DFT results

vdW-DF-cx gives SrBaTi2O6 (space group Amm2, no. 38) a heat of formation of -3.48 eV per atom.

GGA-PBE gives ScLuBiAlO6 (space group R3, no. 146) a compression modulus of 147 GPa.

revPBE+D3 gives antifluorite dilithium telluride (-1.5% [001] uniaxial strain) a cell volume per atom of 21.9 Å³ per atom. Experiment gives unstrained Li2Te (Fm-3m) a volume of 22.93 Å³/atom (diffraction).

MACE-MPA-0+D3(BJ) (machine-learned potential) predicts that ScInGa2O6 (space group R3, no. 146) (+1% equibiaxial strain in (0001)) has a strain energy per atom of 2.485 meV per atom and an average in-plane stress (tensile positive) of 3.581 GPa.

r²SCAN gives cubic double perovskite Sr2AlSbO6 a density of 5.935 g/cm3, an average distance from each atom to its closest neighbor of 2.087 Å, an a of 7.775 Å and an average distance from the Al site to its 6 nearest neighbors of 1.915 Å.

PET-OMAD-S (machine-learned potential) gives sodium bismuth disulfide (space group R-3m, no. 166) (-1.5% equibiaxial strain in (0001)) (remark: without LO-TO splitting) a highest Γ-point phonon frequency of 268 cm-1.

r²SCAN gives Li2GeMoO6 (space group R-3) (at 2 GPa) a cell volume per atom of 9.4 Å³ per atom.

GGA-PBEsol gives platinum ditelluride (space group P-3m1, no. 164) a density of electronic states g(E) within roughly 0.2 eV on either side of the Fermi level of 0.419 states/eV per atom and an average band velocity magnitude at EF of 5.926 10⁵ m/s.

TPSS predicts that hexagonal Ni2In has a density of electronic states g(E) within roughly 0.2 eV on either side of the Fermi level of 0.688 states/eV per atom.

PBE+D3(BJ) gives VSnSe4 (space group P3m1) (on the lattice of VSnS4) a net magnetic moment μ of 0.17 μ_B/atom.

GGA-PBEsol predicts that α-sodium manganese(III) oxide (space group C2/m, no. 12) has a largest atomic spin magnetic moment of 3.518 μB. Measurements on it find an ordered moment of 2.92 μB (for Mn, neutron powder diffraction).

r2SCAN+rVV10 gives rock salt carborundum (remark: doubtful: it includes the strain energy of another functional's geometry) a heat of formation of 0.46 eV per atom. As measured, SiC (β, cubic, F-43m) has a formation enthalpy of -65.3 kJ/mol (298 K).